formula & symmetry & system & theory & result & experimental value \\
\hline
Bi2SeS2 & R3m & - & r2SCAN meta-GGA & volume 28.2 Å³ per atom & - \\
tetragonal NaS$_{2}$ (sodium tetrasulfide) & I$\bar{4}$2d & - & r2SCAN+rVV10 & volume 21.9 Å³ per atom & volume 22.62 Å³/atom (diffraction) \\
orthorhombic MgGeN$_{2}$ (magnesium germanium nitride) & Pca2$_{1}$ & - & r2SCAN+rVV10 & bulk modulus 166 GPa & - \\
hexagonal CaZrO$_{2}$ & P6$_{3}$/mmc & - & r2SCAN meta-GGA & share of the positive part of the expansion at 300 K that modes with a negative Grüneisen parameter cancel, by r2SCAN 0.00 %; mean linear thermal expansion at 300 K in the full quasi-harmonic approximation by r2SCAN 8.9 10⁻⁶/K & - \\
Ge3Se2S & P-3m1 & - & r2SCAN+rVV10 & computed band gap 0.00 eV & - \\
orthorhombic NaBaBr$_{3}$ (010) & Pnma & - & r2SCAN meta-GGA & surface energy 0.28 J/m² & - \\
trigonal NaLi$_{2}$Ca$_{3}$Mg$_{3}$SbAs$_{2}$Te$_{3}$ & P31m & - & r2SCAN meta-GGA & energy above competing phases 60 meV/atom & - \\
Zn5SeS4 & I-4 & - & r2SCAN meta-GGA & shear modulus 35 GPa; Young's modulus 90 GPa & - \\
tetragonal LiCuFeSnS$_{4}$ & I$\bar{4}$ & - & r2SCAN meta-GGA & bulk modulus 58 GPa & - \\
tetragonal SrRh$_{2}$Sb$_{2}$ & P4/nmm & - & r2SCAN meta-GGA & volume 22.1 Å³ per atom & - \\
triclinic Mg$_{2}$Ga$_{2}$(CN$_{2}$)$_{5}$ & P$\bar{1}$ & - & r2SCANh & computed least direct gap 4.09 eV; computed band gap with spin-orbit coupling 3.83 eV; density 2.76 g/cm³; energy above competing phases 168 meV/atom & - \\
hexagonal TiCl$_{2}$ (titanium dichloride) & P6$_{3}$/mmc & - & optB86b-vdW & volume 19.0 Å³ per atom & - \\
Ga3AlN4 & Pm & (011) surface & r2SCAN meta-GGA & surface energy 2.01 J/m² & - \\
tetragonal HgCdTe$_{2}$ & I$\bar{4}$2d & - & r2SCAN meta-GGA & formation energy -0.38 eV per atom & - \\
hexagonal Ru2ZnB & P-6m2 & - & r2SCAN meta-GGA & shear modulus 109 GPa; Young's modulus 283 GPa & - \\
SnWO4 & C2/c & - & HSE06 hybrid DFT & computed least direct gap 3.24 eV; computed band gap with spin-orbit coupling 3.10 eV & SnWO4 (β, cubic, P213): band gap 2.6 eV \\
monoclinic Ge$_{3}$As$_{2}$Te$_{6}$ & Cm & - & HSE06 with spin-orbit coupling & band gap with spin-orbit coupling in HSE06 0.37 eV; spin splitting at the valence edge in HSE06 82 meV; spin splitting at the conduction edge in HSE06 98 meV; linear coefficient of the conduction edge's spin splitting in HSE06 1.67 eV Å; share of Rashba's pattern in the conduction edge's spins in HSE06 49 %; share of the conduction edge's spins on one axis in HSE06 98 % & - \\
tetragonal AgAuZn$_{2}$ & P4/mmm & - & r2SCAN meta-GGA & bulk modulus 121 GPa & - \\
orthorhombic Ge$_{3}$SiO$_{8}$ & Cmmm & temperature: 300 & HSE06 hybrid DFT & lattice thermal conductivity in its best direction at 300 K by the Boltzmann equation in HSE06 48.08 W/(m K); mean lattice thermal conductivity with one isotope of each element at 300 K by the Boltzmann equation in HSE06 41.57 W/(m K); share of the heat-carrying phonons' scattering that is by four-phonon collisions at 300 K by the Boltzmann equation in HSE06 2.2 %; free path beyond which half of the heat is carried at 300 K by the Boltzmann equation in HSE06 71.2 nm; lattice thermal conductivity along a at 300 K by the Boltzmann equation in HSE06 37.22 W/(m K); lattice thermal conductivity along b at 300 K by the Boltzmann equation in HSE06 33.98 W/(m K) & - \\
orthorhombic KBeP & Pnma & - & HSE06 hybrid DFT & computed band gap 2.78 eV & - \\
orthorhombic Ag$_{3}$AsS$_{4}$ (silver thioarsenate) & Pmn2$_{1}$ & - & HSE06 hybrid DFT & computed least direct gap 1.57 eV & - \\
monoclinic AlBO$_{3}$ (aluminum orthoborate) & P2$_{1}$/c & - & r2SCAN meta-GGA & formation energy -2.92 eV per atom & - \\
half-Heusler LuNiBi & F-43m & temperature: 300, bands: hse06, carriers: holes, doping: 19 & AMSET without the carriers' screening of phonons (r2SCAN's bands fitted to HSE06's, with spin-orbit coupling) & mobility of holes at 300 K by AMSET 833 cm²/(V s); mobility of holes at 300 K by AMSET along the second-best axis 833 cm²/(V s); share of polar phonons in the pure crystal's scattering of holes at 300 K 91 %; rate at which polar phonons scatter holes in the pure crystal at 300 K 6.3 per ps; mobility with 10¹⁹ holes per cm³ at 300 K by AMSET 489 cm²/(V s); conductivity with 10¹⁹ holes per cm³ at 300 K by AMSET 942 S/cm & - \\
monoclinic HgTe$_{6}$ & C2 & temperature: 300 & Boltzmann equation in r2SCAN+rVV10 & mean lattice thermal conductivity at 300 K by the Boltzmann equation in r2SCAN 0.77 W/(m K); lattice thermal conductivity in its worst direction at 300 K by the Boltzmann equation in r2SCAN 0.58 W/(m K); ratio of the best direction's lattice thermal conductivity to the worst's at 300 K by the Boltzmann equation in r2SCAN 1.73; mean width of the phonons, as a share of their frequency, at 300 K by the Boltzmann equation in r2SCAN 3.12 %; share of the lattice thermal conductivity that is tunnelling between modes at 300 K by the Boltzmann equation in r2SCAN 9.66 % & - \\